Formula, Space group, Functional, Volume [Å³ per atom], experimental value
D019 Ir3W, "P63/mmc, no. 194", PBEsol, 14.3, volume 14.35 Å³/atom (diffraction)
SnCd4SiO8, "C2/m, no. 12", PBEsol, 13.0, -